Simulation summary

crystal	space group	case	experiment	functional	remark	result
Au1 Hg2 O4 Tl1	#87	-	-	rev-vdW-DF2	-	net magnetic moment 0.00 μB/atom
InCrF3	P3121	-	-	r2SCAN+rVV10	-	net magnetic moment 0.80 μB/atom
Cu1 Mn1 O4 Zn1	#74	-	-	r2SCAN+U	-	density 5.72 g/cm³; energy above competing phases 4 meV/atom
Ca1 Ge3 Ni5	#63	-	-	r2SCAN meta-GGA	-	volume 14.5 Å³/atom
BaTl	I4/mmm	-	-	r2SCAN meta-GGA	-	formation energy -0.53 eV/atom
Mg2 Mn1 O6 W1	#146	-	-	r2SCAN+U	-	largest atomic moment 4.16 μB; lead of parallel spins over the best other order -8 meV per magnetic atom
Hf2 Nb1 O8 Y1	#8	-	-	r2SCAN meta-GGA	-	formation energy -3.59 eV/atom
Cl8 Re1 Tc1	#3	-	-	r2SCAN+rVV10	-	formation energy -0.96 eV/atom
As2 Cs1 Ta1	#15	-	-	r2SCAN+rVV10	-	volume 35.9 Å³/atom
PuNb2O6	Pmc21	-	-	r2SCAN meta-GGA	-	density 7.15 g/cm³; energy above competing phases 42 meV/atom; cohesive energy 6.75 eV/atom; states at Fermi level 0.41 per eV per atom
Ag3 K2 S3 Tl1	#63	-	-	r2SCAN+rVV10	-	net magnetic moment 0.00 μB/atom
In1 K1 Mg1 Sb2	#10	-	-	HSEsol	-	volume 32.3 Å³/atom
Cs2 F6 Pb1	#164	-	-	DFT (PBE)	-	density 5.02 g/cm³; energy above competing phases -86 meV/atom; cohesive energy 3.69 eV/atom
B4 C1 Ti1 V2	#194	-	-	r2SCAN meta-GGA	-	density 5.10 g/cm³; energy above competing phases 65 meV/atom; cohesive energy 6.61 eV/atom; states at Fermi level 0.45 per eV per atom
Bi4 Cd3 Hg1	#4	-	-	r2SCAN meta-GGA	-	volume 32.2 Å³/atom
Eu1 Na1 S2	#166	-	-	r2SCAN meta-GGA	-	formation energy -1.80 eV/atom
LiUTaO6	P312	-	-	r2SCAN meta-GGA	-	formation energy -2.95 eV/atom
Cs1 Mo1 O4 Rb1	#186	-	-	DFT (PBE)	-	formation energy -2.11 eV/atom
Gd2 Pd5 S6 Se2	#21	-	-	r2SCAN meta-GGA	-	volume 20.2 Å³/atom
SrHCl	P4/nmm	-	-	r2SCAN+rVV10	-	net magnetic moment 0.00 μB/atom
Mn2 S1 Se1	#166	-	-	r2SCAN+rVV10	-	theoretical least direct gap 1.99 eV
Ba2PbCl6	P-62m	-	-	r2SCAN meta-GGA	-	electronic permittivity by r2SCAN 3.68
cryolite-type sodium yttrium chloride	-	-	-	r2SCAN+rVV10	-	formation energy -2.37 eV/atom
HfPt5	F-43m	-	-	r2SCAN meta-GGA	-	density 19.27 g/cm³; energy above competing phases 235 meV/atom; cohesive energy 6.36 eV/atom; states at Fermi level 0.42 per eV per atom
As2 Ra3 S8	#15	-	-	G0W0@r2SCAN (with r2SCAN's spin-orbit coupling added)	-	theoretical least direct gap by G0W0 with spin-orbit coupling 3.15 eV; theoretical excess of the least direct gap over the band gap by G0W0 with spin-orbit coupling 0.00 eV
Ir2P	Fm-3m	-	volume = 14.19 Å³/atom (diffraction)	DFT (PBE)	-	volume 14.5 Å³/atom
Fe1 Ir1 Rh1	#38	-	-	r2SCAN meta-GGA	-	net magnetic moment 0.00 μB/atom
C7 Th1	#12	nonmagnetic calculation	-	r2SCAN+rVV10	-	density 6.14 g/cm³; cohesive energy 7.63 eV/atom; states at Fermi level 0.276 per eV per atom
F2 Lu2 O4 Th1	#164	-	-	r2SCAN meta-GGA	-	net magnetic moment 0.00 μB/atom
Pb6Al2Ge6O21	P321	-	-	r2SCAN+rVV10	-	density 6.96 g/cm³; energy above competing phases 26 meV/atom; cohesive energy 5.05 eV/atom
Al13 Ce3 Fe2	#115	-	-	r2SCAN meta-GGA	the magnetic order is undecided	net magnetic moment 0.05 μB/atom
Ba1 Cu2 Se4 Ti1	#28	-	-	HSEsol	-	theoretical least direct gap 2.15 eV; density 5.00 g/cm³; energy above competing phases -21 meV/atom